Computed values

r²SCAN predicts that a neutral oxygen vacancy in romarchite (SnO) (under +0.5% of biaxial strain in the (001) plane, 32-atom cell) has a DOS within ~0.4 eV of EF of 0.037 states/eV per atom.
TPSS gives a (110)-oriented surface of orthorhombic tridymite (SiO2) in C2221 (13.2 Å film) (remark: doubtful: it includes the strain energy of another functional's geometry) an E_surf of 1.83 J/m². Experimentally, SiO2 (amorphous) has a mean surface energy of 0.259 J/m² (296 K, heat of solution).
r²SCAN predicts that zinc-blende Si0.5Ge0.5 has a θD from the mean sound velocity of 478.2 K.
rev-vdW-DF2 gives a 2D form of TaHfTe4 in P2/m (1 layer) a formation energy of -0.44 eV/atom.
PBE0@PBE predicts that a 2D form of SiH in P-3m1 (2 layers) (remark: doubtful: differences from other cells or methods may come from unequal k-meshes, smearings or other settings) has a calculated electronic band gap of 3.54 eV.
GGA-PBE gives TaMoCo6 in P4/mmm a DOS within ~0.4 eV of EF of 0.923 states/eV per atom, a spin polarization ratio near the Fermi energy of -7.40 % and a maximum atom-resolved spin moment of 0.273 Bohr magnetons.
rVV10 predicts that Zr2CN in P4/mmm (remark: doubtful: it includes the strain energy of another functional's geometry) has an energy relative to the composition-weighted average of ZrN and ZrC in their Fm-3m forms of -49.29 meV/atom.
GGA-PBE gives a sheet of HfZr2Se6 in R-3 (4 layers) an E_vac − E_VBM of 5.68 eV.
GGA-PBE predicts that a neutral O interstitial in TiNbC2 in P4/mmm (32-atom cell) has a DOS within ~0.4 eV of EF of 0.307 states/eV per atom.
Vashishta (force field) predicts that a (110)-oriented surface of InP (8.4 Å film) has an E_surf of 0.60 J/m². Experimentally, it has a surface energy of 0.86 J/m² ((110) face, fracture surface energy).
GGA-PBEsol gives a neutral Sn vacancy in SnCdTe2 in R-3m (28-atom cell) a DOS within ~0.4 eV of EF of 0.285 states/eV per atom.
r2SCAN+rVV10 gives Al8Ti3 in C2/m (remark: doubtful: it includes the strain energy of another functional's geometry) a formation energy of -0.38 eV/atom.
rev-vdW-DF2 gives a (10-11)-oriented surface of Ga3Ge2 in R-3m (7.9 Å film) a DOS within ~0.2 eV of EF of 0.414 states/eV per atom.
GGA-PBEsol gives a (110)-oriented surface of Ni2FeMn in Pmmm (6.0 Å film) (remark: not the ground state) a DOS within ~0.2 eV of EF of 1.186 states/eV per atom, a spin polarization ratio near the Fermi energy of -23.07 % and a maximum atom-resolved spin moment of 3.426 Bohr magnetons.
PET-MAD-S 1.6 (machine-learned potential) gives β-Ga2O3 an average volume per atom of 10.5 Å3/atom. Experimentally, Ga2O3 (C2/m) has a volume of 10.44 Å³/atom (273 K, diffraction).
GGA-PBE predicts that the (111) surface of L12 Fe3Ni in Pm-3m (4.1 Å film) has a magnetic moment of 2.23 μ_B/atom.
HSE predicts that a (010)-oriented surface of Hg3Cd2ZnS3Te3 in Cm (19.5 Å film) has an E_vac − E_VBM of 5.68 eV.
PET-MAD-S 1.6 (machine-learned potential) predicts that ScCsCl3 in Pm-3m has a G_Hill of 21.37 GPa, an E_Hill of 53.93 GPa, a single-crystal elastic constant C11 of 78.44 GPa, a single-crystal elastic constant C12 of 17.32 GPa and a single-crystal elastic constant C44 of 16.77 GPa.
r2SCAN+rVV10 predicts that ilmenite NbLiO3 has a formation energy of -2.80 eV/atom. In experiments on NbLiO3 (R3c), the formation enthalpy is -1338 kJ/mol, or -2.774 eV/atom.
HSE06@PBE gives Ga3Te2Se in C2/m a calculated electronic band gap of 1.25 eV. In experiments on Ga3Te2Se (alloy, C2/m), the band gap is 1.78 eV (nanostructure, room-temperature photoluminescence).
HSE gives a (110)-oriented surface of chalcopyrite GaCuSe2 (9.9 Å film) a calculated minimum direct band gap of 2.065 eV. Experimentally, bulk GaCuSe2 (I-42d) has a band gap of 1.7 eV (experimental value quoted from Samanta).
HSE03 predicts that a (10-10)-oriented surface of hexagonal-diamond Ge in P63/mmc (13.8 Å film, hydrogen-capped) has a calculated minimum direct band gap of 1.042 eV.
r2SCAN+D3(BJ) predicts that a neutral titanium vacancy in TiNbS4 in P-6m2 (24-atom cell) (remark: doubtful: the cells may differ in a second way, such as a distortion that only some of them made, so their differences needn't come from the stated change) has a DOS within ~0.4 eV of EF of 0.540 states/eV per atom.
HSEsol predicts that a sheet of Bi4S3Te3 has an E_vac − E_VBM of 6.25 eV.